Calculated properties

* (010) Sr2Cu surface in Pnma, #62, t_film = 6.4 Å: HISS (remark: doubtful) DOS near EF (about ±0.2 eV) 0.582 states/eV per atom
* (100) Cd5S3Te2 surface in Imm2, #44, t_film = 8.6 Å: MS-B86bl E_vac − E_VBM 5.64 eV
* (10-10) MoCo5 surface in P-62m, #189, t_film = 11.3 Å: EAM (force field) surface energy 2.06 J/m2
* Ta3W2Mo2P7 in P3m1, #156, neutral interstitial B, 42-atom simulation cell: r2SCAN+SOC DOS near EF (about ±0.4 eV) 0.369 states/eV per atom
* (010) InAlS2 surface in Ima2, #46, t_film = 18.0 Å: r²SCAN calculated minimum vertical band gap 1.764 eV
* Mg2SeTe in I-42d: r²SCAN bulk modulus K 44 GPa
* Cu4CrSe4 in I-42m: HSE highest spin moment of any atom 3.026 μB
* Al2PSb in Cm, #8, substitutional Si impurity at the Al site (site 6 of 6), sublattice concentration 1/18: GGA-PBEsol calculated width of the largest electronic gap close to EF 0.649 eV, calculated electronic gap between occupied and empty levels 0.000 eV
* (100) Cu2MnSiS4 surface in I-42m, #121, t_film = 7.9 Å: GGA-PBEsol net magnetic moment μ 0.54 μB/atom
* Fe4Co3Pd in I4/mmm, #139: HSE calculated Eg 0.00 eV
* rocksalt InN: SevenNet-0 (machine-learned potential) atomic volume 13.1 Å³ per atom; vs experimental value: InN (P63mc): volume = 15.39 Å³/atom (diffraction)
* stannite Cu2CdSnS4, substitutional Co impurity at the Sn site, sublattice concentration 1/4: GGA-PBEsol ΔE_sub 1.02 eV
* (11-20) Ag5Cu surface in P-3m1, #164, t_film = 8.5 Å: optPBE-vdW calculated Eg 0.00 eV
* Sc4Co3RuC8 in I-42m: HISS atomic volume 10.2 Å³ per atom
* MoCo5Pt6 in Immm, #71: r²SCAN (remark: doubtful: it includes the strain energy of another functional's geometry) formation energy per atom -0.16 eV/atom
* FeNi5B4 in C2/m, #12: MACE-MPA-0 (machine-learned potential) atomic volume 8.7 Å³ per atom
* Ti3Pd4In2 in P-3m1, (10-10) surface, 15.4 Å film: r²SCAN calculated Eg 0.00 eV
* (100) RhAg2Zn5 surface in I4/mmm, #139, t_film = 9.8 Å: N12 E_vac − EF 4.09 eV
* SrCaNI in R-3m, #166: GGA-PBEsol (remark: without LO-TO splitting) highest-frequency Γ mode without LO–TO splitting 438 cm-1
* Mo4Ge3Si5 in P4mm, #99, neutral vacant Si site (site 2 of 5), 48-atom simulation cell: HSEsol DOS near EF (about ±0.4 eV) 0.218 states/eV per atom
* TeBr4 in C2/c, #15, neutral vacant Br site (1-fold site), supercell of 30 atoms, under tellurium-rich conditions: r2SCAN+rVV10 (remark: doubtful: it includes the strain energy of another functional's geometry) defect formation energy 0.69 eV
* HfSnPtSe6 in R3, #146: HSE06+D3(BJ) calculated Eg 1.36 eV
* ScHfCoZn in P4mm, #99, substitutional Zr impurity at the Hf site, x_Zr = 25%: r²SCAN DOS near EF (about ±0.4 eV) 0.550 states/eV per atom, near-EF spin polarization 15.42 %
* Ga3P2As in P63mc, #186: r²SCAN length of lattice vector a 3.893 Å, lattice parameter c 19.26 Å